Computed values

With DFT-PBE, we obtain for PdCoGe$_2$ (Pmn2$_1$) (+3% uniaxial strain along [100], other dimensions held) a N(E) within ~0.2 eV of E$_F$ of 0.372 states/eV per atom. With GFN1-xTB (tight binding), we obtain for ordered W$_{0.25}$Mo$_{0.75}$S$_2$ (Pmm2) (+2% biaxial strain in the (010) plane) (remark: doubtful: it relaxed to a cell whose proportions differ from the given one's by over 8%) a theoretical E$_{gap}$ of 0.71 eV. With DFT-r2SCAN, we obtain for ScInN2 (R-3m) a bulk modulus B$_0$ of 200 GPa. When BaF2 (fluorite, Fm-3m) is measured, the smallest direct gap is 11.0 eV (single crystal, Γ15-Γ1 interband transition, above exciton peak, reflection spectra). With HSE06@PBE, we obtain for PbCl2-type BaF$_2$ a theoretical minimum direct band gap of 9.012 eV. With DFT (LDA), we obtain for ordered Ge$_{0.75}$Sn$_{0.25}$ (P-6m2) (remark: without LO-TO splitting) a highest phonon wavenumber at q = 0 (without LO–TO splitting) of 280 cm-1. Measurements on unstrained GaCuSe2 (I-42d) find a highest zone-centre phonon of 257 cm⁻¹ (polarised infrared reflectivity). With PET-OMAD-S+D3(BJ) (machine-learned potential), we obtain for chalcopyrite GaCuSe$_2$ (+0.5% uniaxial strain along [001]) (remark: without LO-TO splitting) a highest phonon wavenumber at q = 0 (without LO–TO splitting) of 253 cm-1. Calculations on GeBiTe$_2$ (C2/m) with PET-OMAD-S (machine-learned potential) (remark: doubtful: it relaxed to a cell whose proportions differ from the given one's by over 8%) yield a polycrystalline shear wave velocity of 1.482 km s⁻¹ and a Debye temperature (elastic) of 161.3 K. Calculations on Ni$_3$Fe$_2$Mn (Pmmm) (-0.75% biaxial strain in the (100) plane) with MEAM (force field) yield a cell volume per atom of 11.5 Å³/atom. With DFT-r2SCAN, we obtain for a free-standing 2D crystal of PtSe$_2$ (+1% uniaxial strain in its plane, at right angles to a shortest lattice vector) an average nearest-neighbor distance ⟨d$_{NN}$⟩ of 2.513 angstrom, a thickness excluding van der Waals radii of 2.623 angstrom, a smallest first-neighbour distance of selenium of 2.513 angstrom, a longest Se–neighbour distance in the first coordination sphere of 2.519 angstrom and a resulting in-plane strain in the transverse direction of -0.280 %. Calculations on Al$_4$PAs$_2$Sb (Pmm2) with PET-OMAD-S (machine-learned potential) (remark: without LO-TO splitting) yield a highest phonon wavenumber at q = 0 (without LO–TO splitting) of 409 cm-1. Calculations on Ti$_4$ScHf$_3$Si$_8$ (Pm) (+0.8% biaxial strain in the (001) plane) with PET-OMat-S (machine-learned potential) yield a cell volume per atom of 16.4 Å³/atom. With DFT-PBE, we obtain for CuMnAl$_2$ (P4/mmm) a net spin moment of 0.55 μB/atom. In the lab, GeTe (R3m) shows a formation enthalpy of -7.8 kcal/mol, or -0.169 eV/atom (298 K). Calculations on cubic GeTe (Fm-3m) with SevenNet-l3i5 (machine-learned potential) yield a formation energy from the elements of -0.08 eV/atom. With DFT-PBE, we obtain for hcp Sc (P6$_3$/mmc) an ab-plane ρ × λ of 14.09 10⁻¹⁶ Ω m² and a ρλ figure of merit for c-axis transport of 5.245 10⁻¹⁶ Ω m². Calculations on monoclinic FeRuSe₂Te₂ (P2/m) (+1.5% biaxial strain in the (100) plane) with DFT-PBE (remark: doubtful) yield a lattice parameter a of 5.079 angstrom, a lattice constant b of 3.903 angstrom, a unit-cell edge length c of 6.233 angstrom, a density ρ of 7.672 g/cm3, an average nearest-neighbor distance ⟨d$_{NN}$⟩ of 2.496 angstrom and a smallest first-neighbour distance of iron of 2.450 angstrom. Calculations on Al$_8$CuRh$_2$Ti (Cmmm) with MACE-MPA-0 (machine-learned potential) yield a cell volume per atom of 17.6 Å³/atom. Calculations on NiCo$_2$RuSi$_8$ (Pmmm) (+3.6% shear strain between [010] and [100]) with PET-OMat-S (machine-learned potential) yield a strain energy E$_s$ of 3.528 meV/atom and a shear stress component of 2.318 GPa. Calculations on a sheet of AlB3N2P2 (-1.5% biaxial strain in its plane) with DFT-PBE (remark: doubtful) yield a VBM depth below vacuum of 5.03 eV. Calculations on Ni$_3$PtGeSi$_3$ (Pm) with DFT (LDA) (remark: doubtful: it includes the strain energy of another functional's geometry) yield a formation energy from the elements of -0.54 eV/atom. With PET-MAD-S 1.6 (machine-learned potential), we obtain for Pt6Au5Zn (P-6m2) (-1.6% biaxial strain in the (10-10) plane) a cell volume per atom of 15.9 Å³/atom. With DFT (LDA), we obtain for WCdSr$_2$S$_6$ (I4/m) a N(E) within ~0.2 eV of E$_F$ of 0.242 states/eV per atom. With PBE+U, we obtain for Cr$_3$CoCaO$_8$ (R-3m) a largest atomic spin magnetic moment of 2.500 μ_B. With MACE-MPA-0 (machine-learned potential), we obtain for Co$_2$Mo (Fd-3m) (remark: without LO-TO splitting) a highest phonon wavenumber at q = 0 (without LO–TO splitting) of 290 cm-1. With DFT-PBEsol, we obtain for Cd$_4$S$_2$SeTe (Pm) (at 2 GPa) a cell volume per atom of 26.9 Å³/atom. When InSc3B (Pm-3m) is measured, the volume is 18.96 Å³/atom (diffraction). With DFT-r2SCAN, we obtain for perovskite-type InSc$_3$B a cell volume per atom of 20.6 Å³/atom. With CHGNet 0.3.0+D3(BJ) (machine-learned potential), we obtain for ordered Ge$_{0.25}$Si$_{0.75}$O$_2$ (Pmmm) (-1.5% uniaxial strain along [001]) a cell volume per atom of 8.2 Å³/atom. Calculations on Zn$_3$Rb$_2$GeAs$_4$ (C222) (+2% biaxial strain in the (001) plane) with PBE+D3 yield a theoretical E$_{gap}$ of 0.00 eV. With DFT (LDA), we obtain for TiCrLiO$_4$ (Imma) (+2.4% biaxial strain in the (010) plane) a net spin moment of 0.00 μB/atom. Experimentally, Ba0.5Sr0.5TiO3 (alloy, Pm-3m) has an electronic permittivity of 5.43 (298 K, square of refractive index, film deposited at 25% OMR, refractive index squared) and a refractive index of 2.45 (film, at 470 nm, 298 K). With DFT-PBE, we obtain for Ti$_2$BaSrO$_6$ (Amm2) a lowest Γ-point phonon frequency excluding acoustic modes (imaginary reported as negative) of -52.85 cm-1, an orientationally averaged electronic relative permittivity ε$_r$,∞ of 5.802 and a static refractive index n(0) averaged over directions of 2.409. With DFT (LDA), we obtain for ZrCoP$_2$ (P4/nmm) (+1% uniaxial strain along [001]) a N(E) within ~0.2 eV of E$_F$ of 0.628 states/eV per atom. With DFT-PBEsol, we obtain for LiLaIn6 (P4/mmm) a N(E) within ~0.2 eV of E$_F$ of 0.496 states/eV per atom, a G$_{VRH}$ of 22.60 GPa, a Young's modulus (Voigt–Reuss–Hill average) of 58.89 GPa, a C$_{11}$ of 73.41 GPa, a C$_{12}$ of 35.76 GPa and a C$_{13}$ of 39.63 GPa. With DFT-PBEsol, we obtain for InCuAgNi$_3$ (P3m1) a lattice parameter a of 4.182 angstrom, a unit-cell edge length c of 5.160 angstrom, a density ρ of 9.825 g/cm3 and an average nearest-neighbor distance ⟨d$_{NN}$⟩ of 2.516 angstrom.